| Compound | Space group | Functional | Enthalpy of formation [eV/atom] | lab value |
|---|---|---|---|---|
| CeNa₂O₃ | C2/c, no. 15 | DFT (r2SCAN) | -2.7 | - |
| ReNb₇Ta₇RhO₄₀ | Cm, no. 8 | r2SCANh | -2.7 | - |
| PbSrRb₂F₆ | P2₁/c, no. 14 | r2SCAN+U | -3.2 | - |
| BiGa₈As₇ | F-43m, no. 216 | DFT (r2SCAN) | -0.4 | - |
| PtNiW | P2₁/m, no. 11 | DFT (r2SCAN) | -0.2 | - |
| UB₂O₆ | C2/c, no. 15 | r2SCAN+rVV10 | -2.9 | formation enthalpy = -2543 kJ/mol (298.15 K, reaction calorimetry) |
| InAsO₄ | Cmcm, no. 63 | DFT (r2SCAN) | -1.6 | InAsO4 (phase not stated): formation enthalpy = -233.8 kcal/mol (298 K) |
| AlCo₄Fe | C2/m, no. 12 | DFT (r2SCAN) | -0.2 | - |
| cubic perovskite PaKO₃ | - | r2SCAN+rVV10 | -3.4 | - |
| AuCu₅Pt₁₄Na₉Rb | C2/m, no. 12 | DFT (r2SCAN) | -0.3 | - |
| NiRbIO₆ | P312, no. 149 | r2SCAN+U | -0.9 | - |
| K₂Ba₁₀Si₄O₂₀ | P4/m, no. 83 | DFT (r2SCAN) | -2.9 | - |